{"compound": "SiSn", "space_group": "R3m", "method": "PET-MAD-S 1.6 (machine-learned potential)", "cell volume per atom [Å³/atom]": 27.2}
{"compound": "PdCoMn2", "space_group": "P4/mmm", "method": "DFT-LDA", "mean density of states in a window of roughly ±0.2 eV centred on EF [states/eV per atom]": 0.980, "mean Fermi speed [10⁵ m/s]": 2.788, "DOS spin polarization near EF [%]": 27.24, "maximum spin magnetic moment on a single atom [μ_B]": 3.095}
{"compound": "Mn2BiSbO6", "space_group": "Cmcm", "method": "r2SCAN meta-GGA", "magnetic moment per atom [μ_B/atom]": 0.00}
{"compound": "GeBr4", "space_group": "P21/c", "system": "+4.5% biaxial strain in the (001) plane, other dimensions held", "method": "r2SCAN+D3(BJ)", "average nearest-neighbor distance ⟨dNN⟩ [Å]": 2.283, "shortest bond length from Ge to its first coordination sphere [Å]": 2.281, "longest Ge bond length in the first coordination shell [Å]": 2.285}
{"compound": "Al4InScN6", "space_group": "Cm", "method": "DFT (PBEsol)", "shortest bond length from N to its first coordination sphere [Å]": 1.890, "longest N bond length in the first coordination shell [Å]": 2.188}
{"compound": "wurtzite AlN", "method": "DFT-LDA", "cell volume per atom [Å³/atom]": 10.3, "expt.": "volume 10.43 Å³/atom (diffraction)"}
{"compound": "La2LuAl3O9", "space_group": "Cmmm", "method": "DFT (PBE)", "electron effective mass [m_e]": 0.55}
{"compound": "Al3GaN4", "space_group": "P3m1", "method": "GW (G₀W₀@PBE)", "calculated minimum vertical band gap [eV]": 4.834, "expt.": "Al0.75Ga0.25N (alloy, wurtzite, P63mc): band gap 5.25 eV (film, 300 K, deep-UV photoluminescence)"}
{"compound": "Ti3Si3N8", "space_group": "P-6", "method": "PET-OMat-S (machine-learned potential)", "remark": "without LO-TO splitting", "highest Γ-point phonon frequency [1/cm]": 931}
{"compound": "Li3CaGaTe4", "space_group": "P-43m", "method": "PET-OMAD-S (machine-learned potential)", "G_Hill [GPa]": 15.96, "Young's modulus E in the Hill approximation [GPa]": 41.29, "C11 [GPa]": 53.58, "C12 [GPa]": 23.20, "C44 [GPa]": 16.50}
{"compound": "Al4P3As", "space_group": "P-4m2", "system": "biaxial ε∥ = +0.75%, (001) plane", "method": "mBJ", "directional harmonic mean hole mass ⟨1/mh*⟩⁻¹ [m_e]": 0.391}
{"compound": "demicheleite-(I) (BiSI)", "space_group": "Pnma", "system": "uniaxial strain ε = -4.5% along [100]", "method": "r2SCAN+rVV10", "electron effective mass [m_e]": 0.36}
{"compound": "WMoSi4", "space_group": "C2/m", "system": "+3% uniaxial strain along [001], other dimensions held", "method": "DFT (PBEsol)", "mean density of states in a window of roughly ±0.2 eV centred on EF [states/eV per atom]": 0.098, "energy relative to the unstrained structure [meV atom⁻¹]": 14.93, "uniaxial stress (tension positive) [GPa]": 11.75}
{"compound": "NiAs-type MnTe", "system": "uniaxial strain ε = +0.5% along [1-100]", "method": "DFT (PBEsol)", "mean Fermi speed [10⁵ m/s]": 2.945, "maximum spin magnetic moment on a single atom [μ_B]": 3.933, "expt.": "unstrained MnTe (NiAs type, P63/mmc): ordered moment 5 μB (for Mn)"}
{"compound": "MoS2", "system": "free-standing 2D crystal, isotropic in-plane strain of -1.2%", "method": "PET-OMat-S (machine-learned potential)", "energy relative to the unstrained structure [meV atom⁻¹]": 4.117, "mean normal membrane stress (tension positive) [N/m]": -1.873}
{"compound": "PbSiCSe", "space_group": "R3m", "system": "at a pressure of 2 GPa", "method": "MACE-MPA-0 (machine-learned potential)", "cell volume per atom [Å³/atom]": 23.6}
{"compound": "Ba2TiZrO6", "space_group": "Fm-3m", "method": "MACE-MPA-0+D3(BJ) (machine-learned potential)", "bulk modulus K [GPa]": 160}
{"compound": "Sn3Ag", "space_group": "Cmmm", "method": "SevenNet-l3i5 (machine-learned potential)", "cell volume per atom [Å³/atom]": 25.8}
{"compound": "2H-TaS2", "system": "at a pressure of 1.5 GPa", "method": "optB88-vdW", "cell volume per atom [Å³/atom]": 19.1, "expt.": "TaS2 (P63/mmc) at ambient pressure: volume 19.18 Å³/atom (diffraction)"}
{"compound": "Cs2PbSnBr2Cl4", "space_group": "I4/mmm", "method": "PET-MAD-S 1.6 (machine-learned potential)", "formation energy [eV per atom]": -1.66}
{"compound": "AlScIn2O6", "space_group": "P4/mmm", "method": "DFT (PBE)", "cell volume per atom [Å³/atom]": 11.8}
{"compound": "PtFe6Mn", "space_group": "P4/mmm", "system": "uniaxial strain ε = +1% along [110]", "method": "r2SCAN+rVV10", "mean density of states in a window of roughly ±0.2 eV centred on EF [states/eV per atom]": 0.646, "DOS spin polarization near EF [%]": -61.74, "maximum spin magnetic moment on a single atom [μ_B]": 3.368}
{"compound": "Sr4CuCoN4", "space_group": "C2/m", "system": "+1% biaxial strain in the (001) plane", "method": "r2SCAN meta-GGA", "longest Co bond length in the first coordination shell [Å]": 1.671, "perpendicular strain ε⊥ along the (001) normal [%]": -0.800}
{"compound": "Si5C3", "space_group": "P-43m", "system": "biaxial ε∥ = -1.5%, (001) plane", "method": "Tersoff (force field)", "energy relative to the unstrained structure [meV atom⁻¹]": 8.113, "average of the two in-plane principal stresses (tension taken as positive) [GPa]": -7.018}